We ran PBEsol on Ti$_3$Co$_3$Ge$_2$Si (P$\bar{6}$) (-1% biaxial strain in the (0001) plane) and found that its a-axis length is 5.973 Å, its c is 3.763 Å, its density ρ is 7.053 g/cm³, its mean NN distance is 2.387 Å, its min. Ti–1NN distance is 2.558 Å and its longest center-to-vertex distance in the Ti coordination polyhedron is 2.666 Å.
We ran PBEsol on Pt$_4$GeSi (C2/m) (at 6 GPa) and found that its volume per atom is 15 A^3/atom.
We ran PBE on Co$_4$Hf$_4$Si$_7$ (I4/mmm) (-3% biaxial strain in the (001) plane) and found that its DOS within ~0.4 eV of E$_F$ is 0.476 states/eV per atom, its energy difference ΔE with respect to the unstrained lattice is 36.83 meV/atom and its mean in-plane stress (negative in compression) is -14.68 GPa.
When C11b Hf$_2$Cu (+0.8% biaxial strain in the (001) plane) is calculated with r2SCAN, the DOS within ~0.2 eV of E$_F$ is 0.487 states/eV per atom, the mean carrier speed at the Fermi energy is 3.881 10⁵ m/s, the energy difference ΔE with respect to the unstrained lattice is 1.249 meV/atom and the mean in-plane stress (negative in compression) is 1.442 GPa.
We ran LDA (VWN) on FeSb$_2$ (Fmmm) (remark: not the ground state) and found that its DOS within ~0.4 eV of E$_F$ is 1.045 states/eV per atom and its largest local magnetic moment (spin contribution) is 2.042 μ_B.
When Sr$_2$PbTiO$_6$ (P4/mmm) is calculated with TPSS, the m$_e$* is 0.20 m_0.
We ran PBEsol on Mg2TiHfO6 (R3) and found that its heat of formation is -3.2 eV/atom.
When Mn$_2$NiCd (P4/mmm) is calculated with PBE, the net spin moment is 2.1 μB per atom.
We ran GFN1-xTB (tight binding) on SnSi$_5$C$_6$ (Cm) (+0.75% uniaxial strain along [001]) and found that its directionally averaged hole effective mass (harmonic mean) is 1.280 m_0, its energy difference ΔE with respect to the unstrained lattice is 0.823 meV/atom and its uniaxial stress (tension positive) is 3.013 GPa.
We ran WC on TiMo$_2$CN$_2$ (P$\bar{3}$m1) (on the lattice of TiNb2CN2) and found that its theoretical energy band gap is 0.0 eV.
When InAlBi$_2$ (P3m1) is calculated with PET-OMAD-S (machine-learned potential) (remark: without LO-TO splitting), the maximum zone-center phonon frequency (no LO-TO splitting) is 259 cm^-1.
When GaAlB$_2$N$_4$ (Pm) is calculated with PET-OMat-S (machine-learned potential), the Debye temperature derived from elastic moduli is 888.6 K.
We ran PBE+D3(BJ) on Bi$_2$OS$_2$ (P4/nmm) and found that its density ρ is 7.659 g/cm³, its mean NN distance is 2.508 Å, its a-axis length is 3.950 Å, its c is 13.84 Å and its mean distance between the S site and its first-shell neighbors is 2.755 Å. Experiment gives Bi2OS2 (P4/nmm) a = 3.961, c = 13.802 Å (tetragonal layered, CeOBiS2 type, 300 K, synchrotron powder XRD).
When GeSi$_3$O$_8$ (P312) is calculated with rigid-ion Morse (force field), the volume per atom is 18 A^3/atom.
We ran LAK on La$_2$AgZnSb$_4$ (P$\bar{4}$m2) (-3% biaxial strain in the (001) plane) and found that its theoretical energy band gap is 0.0 eV.
When AlB2-type TiB2 (P6/mmm) is calculated with PBEsol, the DOS within ~0.2 eV of E$_F$ is 0.125 states/eV per atom, the G$_{VRH}$ is 269.6 GPa, the E$_{VRH}$ is 604.3 GPa, the elastic tensor component C$_{11}$ is 676.0 GPa, the elastic tensor component C$_{12}$ is 71.20 GPa and the elastic tensor component C$_{13}$ is 110.8 GPa. When TiB2 (P6/mmm) is measured, the shear modulus is 259 GPa (hexagonal, average shear modulus), the Young's modulus is 540 GPa (ceramic, density 4.5 g/cm3), the C11 is 660 GPa (single crystal, dynamic resonance), the C12 is 48.98 GPa (single crystal, 300 K) and the C13 is 95.25 GPa (single crystal, 300 K).
When Ca$_2$TiSnO$_6$ (P4/mmm) is calculated with SCAN (remark: doubtful), the directionally averaged hole effective mass (harmonic mean) is 1.177 m_0.
We ran HSE06@PBE on Ga$_4$AlBAs$_6$ (Cm) and found that its theoretical energy band gap is 0.7 eV.
We ran WC on Hf$_3$ZrO$_8$ (P$\bar{4}$2m) (remark: doubtful) and found that its directionally averaged hole effective mass (harmonic mean) is 1.206 m_0.
We ran PET-OMat-S (machine-learned potential) on ZrWN$_2$ (P$\bar{3}$m1) and found that its lowest optical phonon frequency at Γ (imaginary shown as negative) is 131.4 cm^-1.
We ran PBEsol on MgCd3Hg3Te7 (R3m) and found that its heat of formation is -0.3 eV/atom.
When PbSnSSe (Amm2) (-0.8% uniaxial strain along [100]) is calculated with rev-vdW-DF2 (remark: doubtful), the m$_e$* is 0.22 m_0.
We ran HSE06 on Hf$_2$S$_3$Se (P3m1) and found that its theoretical lowest direct band-gap energy E$_{dir}$ is 2.191 eV.
When CePd2Ga2 (P4/nmm, No. 129) (+0.75% isotropic strain within the (110) plane) is calculated with PBEsol, the relative change in the (110) interplanar spacing is -1.317 %.
When In5AlAs6 (P3m1) is calculated with B3LYP, the theoretical energy band gap is 0.7 eV.
When NaFeTi$_2$F$_{11}$ (C2/m) is calculated with PBE+U, the net spin moment is 0.3 μB per atom.
When Sr$_3$Mn$_2$O$_5$ (Immm) is calculated with PBE+U, the a-axis length is 3.521 Å, the unit cell dimension b is 4.073 Å and the c is 21.41 Å.
We ran PBE+D3(BJ) on BiSbSTe$_2$ (R3m) and found that its heat of formation is -0.3 eV/atom.
We ran WC on HfZrN2 (P3m1) (at 12 GPa) and found that its DOS within ~0.4 eV of E$_F$ is 0.245 states/eV per atom.
When Ba$_2$Mn$_2$VF$_{12}$ (P$\bar{1}$) is calculated with PBE+U, the largest local magnetic moment (spin contribution) is 4.630 μ_B.
We ran PBE+D3(BJ) on TaSbCl (P3m1) and found that its volume per atom is 21 A^3/atom.
We ran HSE06 on cubic LaAlO$_3$ (-1.5% uniaxial strain along [110]) and found that its theoretical energy band gap is 4.7 eV. Measurements on unstrained LaAlO3 (amorphous) find a band gap of 5.6 eV.